Crystal	Symmetry	System	Functional	Remark	Mean atomic volume [Å³ per atom]	measured
PbHgS2	No. 115	-	RPBE	-	32.8	-
WP	No. 187	-	MACE-MPA-0 (machine-learned potential)	-	14.4	WP (Pnma): volume 14.39 Å³/atom (diffraction)
SnSiO4	I41md	-1.2% biaxial strain in the (001) plane	DFT (r2SCAN)	-	9.8	-
Ta2VC3	I4/mmm	+0.75% biaxial strain in the (001) plane	DFT (LDA)	-	10.3	-
Ta3VO10	No. 6	biaxially strained by +1% in the (001) plane	SevenNet-0 (machine-learned potential)	-	13.9	-
Sr2TiNbO6	No. 123	biaxially strained by -2% in the (001) plane	PET-OMat-S (machine-learned potential)	-	12.7	-
Hf2TiSiO8	No. 119	biaxially strained by +1% in the (001) plane	DFT (LDA)	-	11.3	-
LaPd2As2	No. 139	-	PET-OMAD-S (machine-learned potential)	-	19.1	-
β-FeB	-	biaxially strained by +1% in the (001) plane	MACE-MPA-0 (machine-learned potential)	-	7.9	unstrained FeB (Pnma): volume 8.23 Å³/atom (300 K, diffraction)
WNb2VO8	No. 6	ε_[100] = +1.5%, uniaxial	PET-OMat-S (machine-learned potential)	doubtful: it relaxed to a cell whose proportions differ from the given one's by over 8%	12.1	-
Zr2NbMoC4	No. 160	-	PET-OMat-S (machine-learned potential)	-	11.9	-
GeBiSbS4	I-4m2	-	DFT (PBEsol)	-	23.3	-
ordered Sn0.125Si0.375Ge0.5	No. 38	biaxially strained by -2% in the (001) plane	CHGNet 0.3.0 (machine-learned potential)	-	23.6	-
In3Cu5O4	No. 8	at a pressure of 2.5 GPa	SevenNet-0 (machine-learned potential)	-	15.5	-
B2AlSb3	C2221	-	DFT (PBEsol)	-	21.2	-
LaZn2	No. 74	-	PBE+D3	-	21.6	volume 23.00 Å³/atom (diffraction)
Li4TeO5	No. 2	biaxially strained by -1.5% in the (010) plane	MACE-MPA-0 (machine-learned potential)	-	9.4	unstrained Li4TeO5 (P-1): volume 9.12 Å³/atom (diffraction)
ordered CdS0.5Te0.5	No. 156	-	PET-OMat-S (machine-learned potential)	-	31.0	-
FeRu	No. 221	-	revPBE	-	13.4	-
Pd6GeSi2	No. 174	biaxially strained by -3% in the (0001) plane	MACE-MPA-0 (machine-learned potential)	-	14.6	-
Cd2FeSiO5	No. 129	-	PBE+U	-	12.8	-
PbSnTe2	P4/mmm	-	vdW-DF	-	37.1	-
La5Pb3	No. 193	biaxially strained by -1.2% in the (0001) plane	PET-MAD-S 1.6 (machine-learned potential)	-	34.9	-
SnGe2SiO8	No. 35	-	PET-MAD-S 1.6 (machine-learned potential)	-	9.6	-